Calculated properties

| Formula | Symmetry | Case | Method | Remark | Result | lab value |
|---|---|---|---|---|---|---|
| zinc blende ScN | - | - | DFT-PBE | - | mean high-frequency relative permittivity 6.613; directionally averaged long-wavelength refractive index 2.572; Δn (ne − no) 0.000 | ScN (Fm-3m): electronic permittivity = 8.3 (film, spectroscopic ellipsometry), refractive index = 2.46 |
| cubic AlP | - | +1% equibiaxial strain in (001) | PBE+D3 | - | mean high-frequency relative permittivity 8.132; directionally averaged long-wavelength refractive index 2.852; Δn (ne − no) -0.019 | unstrained AlP (F-43m): electronic permittivity = 7.54; unstrained AlP (zincblende, F-43m): refractive index = 3 (at 500 nm) |
| ScGaAl₂N₄ | No. 99 | -2% [100] uniaxial strain | DFT-PBE | doubtful | mean high-frequency relative permittivity 9.275; directionally averaged long-wavelength refractive index 3.046 | - |
| HfSnO₄ | No. 65 | +1.6% equibiaxial strain in (010) | DFT-PBE | - | mean high-frequency relative permittivity 4.567 | - |
| BaCaTi2O6 | Amm2 | - | DFT-PBE | - | mean high-frequency relative permittivity 5.702; directionally averaged long-wavelength refractive index 2.388 | - |
| In2GaAlN4 | Cm | - | DFT-r2SCAN | doubtful | mean high-frequency relative permittivity 6.195; directionally averaged long-wavelength refractive index 2.489 | - |
| enargite-type Cu₃PS₄ | - | shear strain of +6.75% between the [100] and [001] directions | DFT-PBEsol | doubtful | mean high-frequency relative permittivity 10.36; directionally averaged long-wavelength refractive index 3.219 | - |
| RbAlO2 | Fd-3m | on the lattice of CsAlO2 | DFT (LDA) | - | mean high-frequency relative permittivity 2.846 | - |